{"compound": "Y₆C₂N", "space_group": "C2/m, monoclinic", "method": "r2SCAN+D4", "shear modulus [GPa]": 32, "modulus of elasticity [GPa]": 83}
{"compound": "Zn2GeS4", "space_group": "I-42m", "method": "r2SCAN meta-GGA", "cell volume per atom [Å³/atom]": 21.2}
{"compound": "InB₃O₆", "space_group": "C2, monoclinic", "method": "r2SCAN meta-GGA", "magnetization M [μB per atom]": 0.00}
{"compound": "CaYPt₄Si₄", "space_group": "P4mm, tetragonal", "method": "r2SCAN meta-GGA", "magnetization M [μB per atom]": 0.00}
{"compound": "ZnGa₂GeN₄", "space_group": "I4̄2m, tetragonal", "method": "the study of doping limits (r2SCAN, against HSE06's band edges)", "E_C − E_F at the n-type doping limit [eV]": 0.28, "p-type dopability limit above the valence band edge [eV]": 1.76}
{"compound": "BiNb₂O₆F", "space_group": "Imma, orthorhombic", "method": "HSE06 hybrid DFT", "calculated VBM–CBM gap [eV]": 3.56}
{"compound": "Zr₃Si", "space_group": "P4₂/n, tetragonal", "method": "r2SCAN meta-GGA", "elongation ratio of the Wulff shape": 1, "equilibrium morphology flatness": 1.03, "percentage of total facet area from the dominant form in the equilibrium morphology [%]": 24, "surface energy weighted by Wulff facet area fractions [J m⁻²]": 1.91, "energy of formation of a 5 nm nanocrystal [eV/atom]": -0.292, "equilibrium crystal shape (ECS) sphericity Ψ": 0.97}
{"compound": "Ac2SnTe", "space_group": "P4/mmm", "method": "r2SCAN meta-GGA", "formation energy [eV/atom]": -1.39}
{"compound": "BaGa₂GeSe₆", "space_group": "P1, triclinic", "method": "HSE06 hybrid DFT", "calculated VBM–CBM gap [eV]": 2.85, "experimental value": "BaGa2GeSe6 (alloy, R3): band gap = 2.22 eV"}
{"compound": "AuGeAs", "space_group": "C2, monoclinic", "method": "HSE06 hybrid DFT", "calculated smallest valence-to-conduction band separation at the same k-point [eV]": 0.77, "calculated E_gap with SO coupling [eV]": 0.48}
{"compound": "CsBiF6", "space_group": "R-3", "method": "HSE06 hybrid DFT", "calculated VBM–CBM gap [eV]": 5.40}
{"compound": "Sc₃SeS₃", "space_group": "I4₁32, cubic", "method": "r2SCAN meta-GGA", "formation energy [eV/atom]": -2.11}